Computed values

cubic RhFe7V4Si4 (#215)
functional: MACE-MPA-0 (machine-learned potential)
Voigt–Reuss–Hill shear modulus: 104.4 GPa
Young's modulus E in the Hill approximation: 280.4 GPa
elastic stiffness coefficient c11: 402.0 GPa
elastic stiffness coefficient c12: 246.0 GPa
elastic stiffness coefficient c44: 126.9 GPa
isotropic Poisson ratio (VRH): 0.343

Zr2WAl (P4/mmm)
functional: optPBE-vdW
bulk modulus K: 127 GPa

hexagonal InGaCa (#194)
functional: PBEsol
heat of formation: -0.45 eV per atom

wurtzite CdTe (P63mc)
functional: GLLB-SC
hole effective mass mh* harmonically averaged over directions: 0.244 m_0
measured: CdTe (F-43m): hole mass = 0.72 mₑ (of the heavy hole)

trigonal AlGa2NP2 (#156)
functional: SevenNet-0 (machine-learned potential)
remark: without LO-TO splitting
top zone-centre optical mode: 610 cm⁻¹

Nb8Ga (I4/mmm)
functional: WC
density of electronic states g(E) within roughly 0.2 eV on either side of the Fermi level: 1.007 states/eV per atom

tetragonal ZnMgAg2Pd4 (#123)
functional: WC
density of electronic states g(E) within roughly 0.2 eV on either side of the Fermi level: 0.273 states/eV per atom

cubic He (helium) (#225), under an applied pressure of 4 GPa
functional: LDA
calculated band gap Eg: 17.15 eV

Al5N3Sb2 (I4/mmm)
functional: r²SCAN
remark: doubtful
density of electronic states g(E) within roughly 0.2 eV on either side of the Fermi level: 0.330 states/eV per atom

Sb2AsS2 (C2/m)
functional: rVV10
cell volume per atom: 25.7 Å^3/atom
measured: volume = 24.04 Å³/atom (diffraction)

tetragonal AlCdMg6 (#123)
functional: r²SCAN
bulk modulus K: 47 GPa

orthorhombic ordered W0.5Mo0.5 (#67)
functional: r²SCAN
lattice parameter along the a axis: 3.162 Å
b-axis length: 4.485 Å
c-axis lattice parameter: 8.932 Å
crystal density: 14.67 g/cc
mean nearest-neighbor separation: 2.733 Å